First-principles data

When OsHBr2Cl4 (C2/m, #12) ((100) plane strained biaxially by -3%) is calculated with HSE06+D3, the largest spin moment on one atom is 2.085 μB, the energy relative to the unstrained cell is 4.093 meV/atom and the mean in-plane stress, positive in tension is -0.802 GPa.

We ran HSE06 on RbCrSnSe4 (P1, #1) (P1 atomic arrangement with 56% mixed pairs) and found that its largest spin moment on one atom is 3.176 μB.

When vanadyl dibromide (Immm, #71) (opposite spins on successive (110) layers) is calculated with LDA, the largest spin moment on one atom is 0.872 μB.

When La2CrAlO6 (P4/mmm, #123) is calculated with LAK (remark: not the ground state), the largest spin moment on one atom is 2.756 μB.

When Cs2Li2RhO4 (Immm) is calculated with r2SCAN, the largest spin moment on one atom is 0.585 μB.

We ran PBEsol on RuCuF6 (P-31c, #163) (using the RuAgF6 cell parameters) and found that its largest spin moment on one atom is 1.589 μB.

When CrMg6 (Fm-3m, #225) is calculated with r2SCAN (remark: not the ground state), the largest spin moment on one atom is 3.916 μB and the Poisson's ratio (Hill average) is 0.323.

We ran PBEsol on V2CrFe (Fm-3m, #225) (using the V2MoFe cell parameters) and found that its largest spin moment on one atom is 0.000 μB, its Poisson's ratio (Hill average) is 0.279, its longitudinal speed of sound in a polycrystal is 6.486 km/s, its transverse speed of sound in a polycrystal is 3.588 km/s and its elastic Debye temperature is 511.2 K.

We ran HSE06 on OsS2Br12 (C2/m, #12) and found that its largest spin moment on one atom is 1.395 μB.

We ran WC on CsCrTeO6 (P312) (at 5 GPa) and found that its largest spin moment on one atom is 0.952 μB.

We ran PBEsol on MnTiCl6 (R-3) and found that its largest spin moment on one atom is 4.158 μB.

When RuAgF6 (P-31c, #163) (20 GPa) is calculated with r2SCAN, the largest spin moment on one atom is 1.622 μB.

When KFeSe2 (C2/c, #15) is calculated with TASK, the largest spin moment on one atom is 3.570 μB. As measured, it has an ordered moment of 3 μB (for Fe, moment perpendicular to chain).

We ran HSE06 on PbMn2F6 (P-31m, #162) (using the PbCo2F6 cell parameters) and found that its largest spin moment on one atom is 4.628 μB.

We ran rev-vdW-DF2 on HfZrVS6 (P3m1, #156) (+4.5% [11-20]/[1-100] shear strain) and found that its largest spin moment on one atom is 1.097 μB, its energy relative to the unstrained cell is 4.596 meV/atom and its shear stress is 2.164 GPa.

When Cr4AgHgSe8 (F-43m, #216) (up-up-down-down magnetic structure) is calculated with PBEsol, the largest spin moment on one atom is 2.614 μB, the energy relative to the parallel start is 90.97 meV per Cr atom and the density of states within about 0.4 eV of the Fermi level is 0.502 states/eV per atom.

When defect chalcopyrite manganese selenogallate (up-up-down-down magnetic structure) is calculated with r2SCAN, the largest spin moment on one atom is 4.234 μB and the energy relative to the parallel start is -3.378 meV per Mn atom. Experimentally, MnGa2Se4 (I-4) has an ordered moment of 4.8 μB (for Mn, neutron powder diffraction at 4.2 and 3 K).

When Pb2FeNbO6 (Fm-3m) (+1.6% uniaxial strain along [110]) is calculated with MVS (remark: not the ground state), the largest spin moment on one atom is 4.158 μB. Experimentally, unstrained PbFe0.5Nb0.5O3 (alloy, rhombohedral perovskite, R3) has an ordered moment of 0.8 μB (polycrystal, for Fe, 77 K, neutron diffraction).

We ran r2SCAN on Ba2SrRuS6 (I4/m, #87) (1.5 GPa) and found that its largest spin moment on one atom is 0.012 μB.

We ran PBEsol+SOC on UFe2Si2 (I4/mmm) (+0.75% biaxial strain in the (001) plane) (remark: doubtful: the run may have ended in a false, metastable or unconverged electronic or spin state) and found that its largest spin moment on one atom is 0.005 μB.

We ran PBEsol on Mg7MnO8 (P4/mmm, #123) ([110] axis strained by +1%, remaining dimensions unchanged) and found that its largest spin moment on one atom is 4.373 μB, its energy relative to the unstrained cell is 0.824 meV/atom and its uniaxial stress, positive in tension is 3.163 GPa.

We ran rev-vdW-DF2 on VPtSe3Te (Cm) (+1% biaxial strain in the (100) plane) and found that its largest spin moment on one atom is 1.043 μB, its energy relative to the unstrained cell is 1.132 meV/atom and its mean in-plane stress, positive in tension is 0.936 GPa.

When In2Ga2ZnCuO8 (Pm, #6) (uniaxial strain ∥ [010]: +2%) is calculated with MS0, the largest spin moment on one atom is 0.725 μB.

We ran PBEsol on Ca3NiTiO6 (R-3c, #167) (using the Ca3NiMnO6 cell parameters) and found that its largest spin moment on one atom is 1.447 μB.

We ran CAM-B3LYP on Rb2LiHoF6 (Fm-3m, #225) and found that its largest spin moment on one atom is 3.927 μB.

We ran HSE06 on KCrF2Cl2 (P4/mmm, #123) (using the KTiF2Cl2 cell parameters) and found that its largest spin moment on one atom is 2.887 μB.

We ran mBJ on CuS2O7 (P-1, #2) and found that its largest spin moment on one atom is 0.882 μB.

We ran mBJ on Rb2LiCrI6 (P-3m1, #164) and found that its largest spin moment on one atom is 2.802 μB.

When vanadyl difluoride (Imm2, #44) (up-up-down-down magnetic structure) is calculated with HSE06+D3(BJ), the largest spin moment on one atom is 1.091 μB and the energy relative to the parallel start is -0.108 meV per V atom.

We ran HLE17 on chromium thiochloride (P3m1, #156) (4 GPa) and found that its largest spin moment on one atom is 3.331 μB.

We ran SCAN on C10H24N2NiO6 (C2, #5) (1 GPa) and found that its largest spin moment on one atom is 1.679 μB.

When Ba4NiTaO8 (Cmmm, #65) is calculated with PBEsol, the largest spin moment on one atom is 0.808 μB.